{"formula": "Ni2CoCu3P3", "sg": "Amm2", "case": "-0.5% biaxial strain in the (010) plane", "xc": "MS2", "DOS(EF) [states/eV per atom]": 0.511}
{"formula": "TiMo", "sg": "R-3m", "xc": "PBEsol", "DOS(EF) [states/eV per atom]": 1.271, "average Fermi velocity [10⁵ m/s]": 4.214, "energy relative to the Cmmm phase [meV/atom]": 266.5}
{"formula": "CoTe", "sg": "P63/mmc", "case": "+1.5% biaxial strain in the (0001) plane, other dimensions held", "xc": "PBE", "DOS(EF) [states/eV per atom]": 0.904, "elastic strain energy [meV/atom]": 6.562, "average of the two in-plane principal stresses (tension taken as positive) [GPa]": 3.760}
{"formula": "TiMoAl6", "sg": "P4/mmm", "case": "+2% uniaxial strain along [001]", "xc": "r2SCAN", "DOS(EF) [states/eV per atom]": 0.264}
{"formula": "Y6AlC2Pb", "sg": "P4/mmm", "case": "-3% biaxial strain in the (001) plane", "xc": "LDA", "DOS(EF) [states/eV per atom]": 0.306, "elastic strain energy [meV/atom]": 30.49, "average of the two in-plane principal stresses (tension taken as positive) [GPa]": -7.742}
{"formula": "Hg2TeS", "sg": "R-3m", "case": "on the lattice of Pb2TeS", "xc": "vdW-DF-cx", "DOS(EF) [states/eV per atom]": 0.694}
{"formula": "MoGeC2", "sg": "P63mc", "case": "at 6 GPa", "xc": "AM05", "DOS(EF) [states/eV per atom]": 0.218}
{"formula": "CuZnO2", "sg": "P4/mmm", "xc": "LDA", "DOS(EF) [states/eV per atom]": 0.354, "average Fermi velocity [10⁵ m/s]": 4.824}
{"formula": "Ti2Se3Te", "sg": "P3m1", "xc": "PBE+D3(BJ)", "DOS(EF) [states/eV per atom]": 0.498}
{"formula": "PtTe2", "sg": "P-3m1", "xc": "rev-vdW-DF2", "DOS(EF) [states/eV per atom]": 0.467, "average Fermi velocity [10⁵ m/s]": 5.300}
{"formula": "Ni3PtGe4", "sg": "Pm", "case": "+1.5% biaxial strain in the (001) plane", "xc": "PBE", "DOS(EF) [states/eV per atom]": 0.325, "elastic strain energy [meV/atom]": 3.911, "average of the two in-plane principal stresses (tension taken as positive) [GPa]": 2.921}
{"formula": "WAsI", "sg": "P-6m2", "case": "at 1 GPa", "xc": "PBE+D3(BJ)", "DOS(EF) [states/eV per atom]": 0.782}
{"formula": "NiFe4", "sg": "C2/m", "case": "+3% biaxial strain in the (100) plane", "xc": "PBEsol", "DOS(EF) [states/eV per atom]": 0.880, "spin polarisation in the vicinity of the Fermi level [%]": -63.28, "largest local magnetic moment (spin contribution) [μB]": 2.588}
{"formula": "Si4Ge3C", "sg": "P-43m", "xc": "PBE", "DOS(EF) [states/eV per atom]": 0.060}
{"formula": "zinc-blende SnGe", "case": "at 1.5 GPa", "xc": "PBE", "DOS(EF) [states/eV per atom]": 0.036}
{"formula": "NbTiGeSi3", "sg": "C2", "case": "+0.5% uniaxial strain along [100]", "xc": "PBEsol", "DOS(EF) [states/eV per atom]": 0.252, "elastic strain energy [meV/atom]": 0.352, "σ (uniaxial, tension positive) [GPa]": 1.627}
{"formula": "GeTe", "sg": "P63/mmc", "xc": "WC", "DOS(EF) [states/eV per atom]": 0.142}
{"formula": "PtPdZn2", "sg": "Pmmm", "case": "+2% biaxial strain in the (001) plane", "xc": "r2SCAN", "DOS(EF) [states/eV per atom]": 0.194, "average Fermi velocity [10⁵ m/s]": 11.47}
{"formula": "C15 V2Zr", "sg": "Fd-3m", "xc": "PBE", "DOS(EF) [states/eV per atom]": 2.089}
{"formula": "T′-CuNd2O4", "sg": "I4/mmm", "case": "-3% biaxial strain in the (001) plane", "xc": "PBE", "DOS(EF) [states/eV per atom]": 1.648, "spin polarisation in the vicinity of the Fermi level [%]": 95.34, "largest local magnetic moment (spin contribution) [μB]": 2.773, "elastic strain energy [meV/atom]": 29.75, "average of the two in-plane principal stresses (tension taken as positive) [GPa]": -12.37, "observed": "unstrained CuNd2O4 (I4/mmm): ordered moment = 1.3 μB (for Nd, 0.4 K, neutron diffraction)"}
{"formula": "Mn2AsBr", "sg": "P3m1", "xc": "rVV10", "DOS(EF) [states/eV per atom]": 0.405, "average Fermi velocity [10⁵ m/s]": 1.332, "largest local magnetic moment (spin contribution) [μB]": 3.514}
{"formula": "TaSiC2", "sg": "P63mc", "case": "at 3 GPa", "xc": "PBEsol", "DOS(EF) [states/eV per atom]": 0.363}
{"formula": "RuSi2", "sg": "Fm-3m", "case": "on the lattice of CoSi2", "xc": "r2SCAN", "DOS(EF) [states/eV per atom]": 0.628}
{"formula": "Mn2PCl", "sg": "P3m1", "xc": "rVV10", "DOS(EF) [states/eV per atom]": 0.389, "average Fermi velocity [10⁵ m/s]": 2.065, "spin polarisation in the vicinity of the Fermi level [%]": -9.59, "largest local magnetic moment (spin contribution) [μB]": 3.407}
{"formula": "Ag2Sb2S3Te3", "sg": "Cm", "xc": "PBE+D3(BJ)", "DOS(EF) [states/eV per atom]": 0.176}
{"formula": "Ni6BSn2", "sg": "P-62m", "xc": "LDA", "DOS(EF) [states/eV per atom]": 0.468}
{"formula": "NiTi", "sg": "P4/nmm", "xc": "LDA", "DOS(EF) [states/eV per atom]": 1.082, "average Fermi velocity [10⁵ m/s]": 2.209}
{"formula": "MoV2TaCN3", "sg": "P3m1", "xc": "r²SCAN+rVV10", "DOS(EF) [states/eV per atom]": 0.252}
{"formula": "Y2ScTiO6", "sg": "I4/m", "xc": "r2SCAN", "DOS(EF) [states/eV per atom]": 0.413, "spin polarisation in the vicinity of the Fermi level [%]": 86.41, "largest local magnetic moment (spin contribution) [μB]": 0.468}
{"formula": "Co3Al4", "sg": "C2/m", "xc": "PBE", "DOS(EF) [states/eV per atom]": 0.875}
{"formula": "BaPb", "sg": "Cmcm", "xc": "PBEsol", "DOS(EF) [states/eV per atom]": 0.404, "average Fermi velocity [10⁵ m/s]": 3.864}
{"formula": "MnTe", "sg": "Fm-3m", "case": "+1.5% biaxial strain in the (111) plane", "xc": "PBE", "remark": "not the ground state", "DOS(EF) [states/eV per atom]": 0.721, "average Fermi velocity [10⁵ m/s]": 5.220, "spin polarisation in the vicinity of the Fermi level [%]": -33.38, "largest local magnetic moment (spin contribution) [μB]": 4.040, "average of the two in-plane principal stresses (tension taken as positive) [GPa]": 1.265, "observed": "unstrained MnTe (NiAs type, P63/mmc): ordered moment = 5 μB (for Mn)"}